Calculated properties

| compound | symmetry | case | functional | calculated smallest direct gap [eV] | lab value |
|---|---|---|---|---|---|
| AlGaInSb3(11-20) surface | P3m1 | slab thickness = 4.5 Å | GGA-PBE | 1.331 | - |
| beta-SnF2(001) surface | - | slab thickness = 12.4 Å | GGA-PBE | 3.860 | - |
| C3Si | R3m | (11-20) surface, 5.7 Å film | PBE0@PBE | 1.917 | - |
| cubic SrF2 | Fm-3m | (311) surface, 10.6 Å film | HSE06@PBE | 7.406 | - |
| GeSiN2O | P21 | (100) surface, 19.2 Å film | HSEsol | 4.641 | - |
| SnTe | R-3m | sheet, 1 layer | HSEsol | 1.146 | SnTe (ferroelectric distorted rock salt, 1 unit cell thick, Fm-3m): band gap 1.5 eV (few layers, film, 0.63 nm, (001) face, 4.7 K, scanning tunneling spectroscopy) |
| CuLiBr2(100) surface | Pmn21 | slab thickness = 6.0 Å | GGA-PBEsol | 2.439 | - |
| HfSiC2 | P63mc | (11-20) surface, 8.3 Å film | HSE06@PBE | 1.881 | - |
| C2Si(11-20) surface | P3m1 | slab thickness = 8.8 Å | HSE03 | 0.535 | - |
| Ga2NP(11-20) surface | R3m | slab thickness = 3.6 Å | PBE+D3(BJ) | 2.517 | - |
| ZnCd2S2Se | Imm2 | - | GLLB-SC | 2.281 | - |
| wurtzite CdTe(11-20) surface | - | slab thickness = 11.7 Å | GGA-PBE | 1.413 | CdTe (P63mc): band gap 1.47 eV (film, UV-Vis absorption) |
| wurtzite InSb | P63mc | (10-10) surface, 16.2 Å film | WC | 0.245 | bulk InSb (F-43m): band gap 0.16 eV |
| SnO2(0001) surface | P3221 | slab thickness = 6.3 Å | HSE | 2.937 | bulk SnO2 (P42/mnm): band gap 3.6 eV (300 K, optical) |
| Ge3SSeTe | P3m1 | - | PBE0@PBE | 1.058 | - |
| LaSO(110) surface | Cmce | slab thickness = 10.7 Å | HSE06@PBE | 2.995 | - |